Calculated properties

half-Heusler MgCuBi by DFT (PBEsol) -> modulus of rigidity 32 GPa, elastic modulus 82 GPa
Tl$_{2}$ZnCl$_{8}$ (thallium zinc chloride) (C2/m) by r2SCAN+rVV10 -> modulus of rigidity 9 GPa, elastic modulus 22 GPa
MgNbN2 (P63/mmc) by r2SCAN meta-GGA -> modulus of rigidity 152 GPa, elastic modulus 374 GPa
Y-Rh-Sn compound Y$_{2}$Rh$_{3}$Sn$_{5}$ (Cmc2$_{1}$) by r2SCAN meta-GGA -> modulus of rigidity 45 GPa, elastic modulus 119 GPa
RbCrF$_{6}$ (rubidium chromium fluoride) (R$\bar{3}$) by r2SCAN+U -> modulus of rigidity 9 GPa, elastic modulus 24 GPa
MgIrO4 (P2/c) by DFT (PBEsol) -> modulus of rigidity 71 GPa, elastic modulus 183 GPa
Si2BAs (I-42d) by r2SCAN+rVV10 -> modulus of rigidity 96 GPa, elastic modulus 225 GPa
HgZnSn$_{2}$As$_{4}$ (mercury zinc tin arsenide) (I$\bar{4}$) by r2SCAN+rVV10 -> modulus of rigidity 30 GPa, elastic modulus 77 GPa
beta-MgAgSb (P4/nmm) by r2SCAN meta-GGA -> modulus of rigidity 18 GPa, elastic modulus 49 GPa [experiment: MgAgSb (I-4c2): Young's modulus = 55 GPa (polycrystal, nanostructure, indentation)]
ZrNi2Si2 (I4/mmm) by r2SCAN meta-GGA -> modulus of rigidity 90 GPa, elastic modulus 232 GPa
CaNi$_{4}$O$_{8}$ (calcium nickel oxide) (R$\bar{3}$m) by r2SCAN meta-GGA -> modulus of rigidity 58 GPa, elastic modulus 147 GPa
Y4AsTe3 (Cmmm) by r2SCAN meta-GGA -> modulus of rigidity 37 GPa, elastic modulus 93 GPa